Computed values

## CoRhAl (No. 156)
PBEsol results
V/N: 13.0 Å³/atom

## tetragonal SrZrO3 (I4/mcm), at 3 GPa
MACE-MPA-0 (machine-learned potential) results
V/N: 14.1 Å³/atom
measured: SrZrO3 (Pnma) at ambient pressure: volume 13.79 Å³/atom (diffraction)

## BaRuO3 (barium ruthenium trioxide) (No. 186), (10-10) plane strained biaxially by +3%
PBEsol results
V/N: 14.9 Å³/atom
measured: unstrained BaRuO3 (R-3m): volume 13.78 Å³/atom (diffraction)

## NbCu2 (No. 139)
HSE06 results
V/N: 13.9 Å³/atom

## LuCu5 (F-43m)
PBEsol results
V/N: 13.5 Å³/atom

## La2Co2PbGe3Si2 (No. 8)
MACE-MPA-0 (machine-learned potential) results
V/N: 19.5 Å³/atom

## Rb2AgNiF6 (Fm-3m)
r2SCAN results
V/N: 14.9 Å³/atom

## ZrAu3 (No. 59), (010) plane strained biaxially by -3%
r2SCAN results
V/N: 18.0 Å³/atom

## Sr5Bi2OSe (No. 123)
SevenNet-0 (machine-learned potential) results
V/N: 32.6 Å³/atom

## ordered In0.25Al0.75Sb0.5As0.5 (No. 160), (0001) plane strained biaxially by -2.25%
MACE-MPA-0 (machine-learned potential) results
V/N: 27.0 Å³/atom

## WVSTe3 (No. 156), FM state
r²SCAN+rVV10 results
V/N: 23.8 Å³/atom

## Zn2OCl2 (No. 70), +1.5% strain applied along the [001] axis
HSE06 results
V/N: 17.4 Å³/atom

## SiHBr3 (No. 173)
LDA results
V/N: 26.1 Å³/atom

## L12 Ni3Fe (No. 221), (111) plane strained biaxially by +3%
r2SCAN results
V/N: 11.3 Å³/atom
measured: unstrained Ni3Fe (Pm-3m): volume 11.14 Å³/atom (diffraction)

## Ba2FeTaO6 (barium iron tantalate) (No. 123), P4/mmm configuration, 33% heteroatomic pairs
PBEsol results
V/N: 13.3 Å³/atom

## B-divanadium pentoxide (No. 15)
PET-OMAD-S (machine-learned potential) results
V/N: 10.1 Å³/atom
measured: V2O5 (Pmmn): volume 12.65 Å³/atom (diffraction)

## HfZrTa2NbC5 (No. 44)
PET-OMAD-S (machine-learned potential) results
V/N: 11.5 Å³/atom

## Ag3PSe4 (No. 31), (100) plane strained biaxially by -0.8%
r2SCAN results
V/N: 24.1 Å³/atom

## ZrSnS2Se2 (No. 8), (010) plane strained biaxially by +3%
PET-MAD-S 1.6 (machine-learned potential) results
V/N: 26.6 Å³/atom

## NbCu8 (No. 139)
GFN1-xTB (tight binding) results
V/N: 14.2 Å³/atom

## In3GaTeSe2S (P2/m)
rev-vdW-DF2 results
V/N: 29.4 Å³/atom

## Cs3NbO4 (I-42m)
HSE06 results
V/N: 27.8 Å³/atom

## BaB2HfO6 (No. 148)
r2SCAN results
V/N: 12.9 Å³/atom
measured: BaB2HfO6 (R3c): volume 13.00 Å³/atom (295 K, diffraction)

## FeN3O3Br (No. 186), P = 1 GPa
LDA results
V/N: 15.1 Å³/atom